First-principles data

When Li2O in Fm-3m is calculated with rev-vdW-DF2, the c33 is 206 GPa, the c44 is 59.4 GPa and the c66 is 59.4 GPa. Experiment gives it a C44 of 59 GPa (300 K, inelastic neutron scattering).

We ran r²SCAN on face-centered tetragonal In and found that its c33 is 45.5 GPa, its c44 is 1.8 GPa and its c66 is 8.5 GPa. In the lab, it shows a C33 of 44.6 GPa (tetragonal, In type), a C44 of 6.55 GPa (single crystal, 293 K) and a C66 of 12.2 GPa (tetragonal, single crystal, 300 K, adiabatic).

We ran PBE0 on orthorhombic SmAlO3 and found that its c33 is 403 GPa, its c44 is 150 GPa and its c66 is 156 GPa.

When calcite-type ZnCO3 is calculated with r²SCAN, the c33 is 165 GPa, the c44 is 45.1 GPa and the c66 is 74.0 GPa.

We ran AM05 on fcc Ca in Fm-3m and found that its c33 is 22.7 GPa, its c44 is 13.4 GPa and its c66 is 13.4 GPa. In experiments on Ca (Fm-3m), the C44 is 16.3 GPa (fcc, single crystal, 295 K).

We ran r²SCAN on NZP-type RbTi2(PO4)3 and found that its c33 is 241 GPa, its c44 is 85.9 GPa and its c66 is 52.7 GPa.

We ran vdW-DF3-opt2 on perovskite KMgF3 and found that its c33 is 140 GPa, its c44 is 47.3 GPa and its c66 is 47.3 GPa. In experiments on it, the C44 is 49.83 GPa.

We ran MS2 on gamma-Ge3N4 in Fd-3m and found that its c33 is 403 GPa, its c44 is 239 GPa and its c66 is 239 GPa.

When C15 TaV2 in Fd-3m is calculated with GGA-PBE, the c33 is 256 GPa, the c44 is 29.3 GPa and the c66 is 29.3 GPa.

We ran HSE06+D3 on fcc PdH and found that its c33 is 260 GPa, its c44 is 80.9 GPa and its c66 is 80.9 GPa.

We ran r²SCAN+rVV10 on Cs in Im-3m and found that its c33 is 2.4 GPa, its c44 is 1.3 GPa and its c66 is 1.3 GPa. When it is measured, the C44 is 1.48 GPa (bcc, single crystal, 78 K).

When KAl3(SO4)2(OH)6 in R-3m is calculated with RPBE, the c33 is 30.2 GPa, the c44 is 20.9 GPa and the c66 is 52.3 GPa.

When AlB2-type VB2 in P6/mmm is calculated with vdW-DF-cx, the c33 is 498 GPa, the c44 is 234 GPa and the c66 is 284 GPa.

We ran HSEsol on stibnite Sb2S3 and found that its c33 is 48.0 GPa, its c44 is 32.4 GPa and its c66 is 9.4 GPa.

We ran revPBE+D3 on Bi2Ge3O9 in P63/m and found that its c33 is 74.2 GPa, its c44 is 25.5 GPa and its c66 is 41.2 GPa.

We ran LAK on cubic Laves phase LaAl2 and found that its c33 is 153 GPa, its c44 is 44.1 GPa and its c66 is 44.1 GPa.